Simulation summary

DFT (r2SCAN) run on La₂SnO (space group No. 129) finished: calculated bandgap = 0.00 eV
r²SCAN+rVV10 run on Hg₂₄Zn₇MoSe₃₂ (space group No. 5) finished: maximum on-site magnetic moment = 1.75 μ_B, magnetization = 0.00 T, magnitude of the spin polarization at the Fermi level = 0.00 %, energy change from FM to the most stable non-FM ordering = -6 meV per magnetic atom
DFT (r2SCAN) run on molybdenum borocarbide(101) slab (space group No. 63) finished: γ_surf = 1.88 J m⁻²
DFT (r2SCAN) run on Zn32Ta15SbO72 (space group P3) finished: D_calc = 7.70 g/cm^3, formation energy with respect to competing phases = 32 meV atom⁻¹, cohesive energy per atom = 5.37 eV atom⁻¹
DFT (r2SCAN) run on LiTiCoGe(331) slab (space group No. 216), NSP calculation (remark: may be polar) finished: γ_surf = 1.88 J m⁻²
hybrid DFT (HSE06) run on Ba₈HfZr₇O₂₄ (space group No. 139) finished: calculated bandgap = 4.74 eV
r²SCANh run on Ag₁₆ScB₁₅Se₃₂ (space group No. 82) finished: calculated bandgap = 2.60 eV
hybrid DFT (HSE06) run on sanmartinite (zinc tungstate) finished: position of the strongest Raman peak above 50 cm⁻¹ (HSE06) = 927 1/cm, HSE06 differential Raman cross section per unit volume of the most intense peak above 50 cm⁻¹ = 486.0 10⁻⁹ per cm and steradian, total Raman scattering efficiency above 50 cm⁻¹ (HSE06, LO modes excluded) = 1356.4 10⁻⁹ per cm and steradian, HSE06 area fraction of the strongest peak in the Raman spectrum = 36 %, HSE06 maximum zone-center phonon frequency without the non-analytical term correction = 927 1/cm; vs experiment: highest zone-centre phonon 906 cm⁻¹ (Raman spectroscopy)
DFT (r2SCAN) run on Sr₃Ga₂O₆ (space group No. 139) finished: cell volume per atom = 13.6 A^3/atom
DFT (r2SCAN) run on KSr₄(BO₃)₃ (space group No. 40) finished: D_calc = 4.13 g/cm^3, formation energy with respect to competing phases = -31 meV atom⁻¹, cohesive energy per atom = 6.06 eV atom⁻¹; vs experiment: density 4.143 g/cm³ (powder, X-ray density, X-ray diffraction)
DFT (r2SCAN) run on ScTi₂N₂ (space group No. 166) finished: formation enthalpy = -1.70 eV atom⁻¹
DFT (r2SCAN) run on Fe₇Ge₃ (space group No. 12) finished: cell volume per atom = 12.5 A^3/atom
DFT (r2SCAN) run on cubic CdMn₇O₁₂, neutral point defect V_O, O-rich conditions finished: E_form = 3.67 eV
the study of a defect (r²SCAN, against HSE06's band edges) run on Ag₂GeS₃ (space group No. 36), point defect Cr_Ge finished: defect formation energy E_f (E_F at midgap, most favorable chemical potentials) = 0.95 eV, defect formation energy E_f (most stable site, E_F at mid-gap, growth conditions favoring the defect) = 0.95 eV
DFT (r2SCAN) run on CaNiSi (space group No. 129) finished: cell volume per atom = 18.4 A^3/atom
DFT (r2SCAN) run on GaZr₄N₃ (space group No. 194), Pb at infinite dilution finished: dilute heat of solution of Pb = -0.20 eV, lead solution energy E_sol at saturation = 0.03 eV, volume change per Pb solute atom = 6.4 Å³